DFT results

1. orthorhombic ordered Mg0.5Zn0.5S0.75Te0.25 [Amm2, #38], uniaxial strain ε = -1.2% along [010]: PBE0+SOC theoretical min. direct gap 2.594 eV, strain-induced change in total energy 0.732 meV per atom, uniaxial normal stress (compression negative) -0.832 GPa
2. tetragonal Cs2NaAuO [P4/mmm, #123]: HSE theoretical bandgap 1.71 eV
3. Ge2BiInTe5 [Cm]: r²SCAN hole effective mass mh* harmonically averaged over directions 0.165 m₀
4. tetragonal LiTaN2 [I-42d, #122]: HSE bulk modulus B 80 GPa
5. orthorhombic Ca2PdNiZn [Imm2, #44], +1.5% (001) biaxial strain: r²SCAN lowest zone-center optical phonon frequency (negative if imaginary) 100.6 cm-1
6. tetragonal Rh2ZnIn [P4/mmm, #123], (110) biaxial strain, ε∥ = +2%, ε⊥ = 0: r²SCAN density of states N(E) averaged over approximately EF ± 0.2 eV 0.331 states/eV per atom, average electron speed at the Fermi level 6.107 10⁵ m/s, strain-induced change in total energy 14.83 meV per atom, average in-plane stress (σxx + σyy)/2 (tensile > 0) 7.544 GPa
7. trigonal Zr6C2B [P-31m, #162]: optB88-vdW cell volume per atom 17.7 Å³ per atom
8. orthorhombic ZrMoSi [Pnma, #62]: GGA-PBEsol E_f -0.78 eV per atom
9. Pb4P2IBr [P2/m]: HSE E_f -0.35 eV per atom
10. trigonal Y3Zr2N4 [P-3m1, #164]: DFT-LDA density of states N(E) averaged over approximately EF ± 0.2 eV 0.444 states/eV per atom
11. rhombohedral In6WO12 [R-3, #148], uniaxial strain ε = -3.6% along [0001]: r²SCAN cell volume per atom 12.2 Å³ per atom [experiment: unstrained In6WO12 (R-3): volume = 12.19 Å³/atom (diffraction)]
12. Sn3GeSi6 [R3m]: GGA-PBEsol theoretical bandgap 0.00 eV
13. Ti3Ta2NbW3Al3 [Imm2]: HSE Voigt–Reuss–Hill shear modulus 79.43 GPa, polycrystalline Young's modulus (Hill) 209.5 GPa, highest Γ-point phonon frequency of the simulation cell 350.8 cm-1, mixing energy relative to TiNbWAl and TiTaWAl in the F-43m structure -0.258 meV per atom, ν_VRH 0.319, isotropic aggregate VP 5.346 km s⁻¹
14. HfTiSn2C4 [P3m1]: r²SCAN+D3(BJ) εs 16.9
15. ZrSc2Fe3Pt6 [C2/m]: SCAN+rVV10 (remark: doubtful: it includes the strain energy of another functional's geometry) mixing energy relative to ScFePt2 and ZrFePt2 in the P4/mmm structure -11.88 meV per atom
16. trigonal GeSi2 [P3m1, #156], uniaxial strain ε = +2.4% along [0001]: r²SCAN cell volume per atom 21.2 Å³ per atom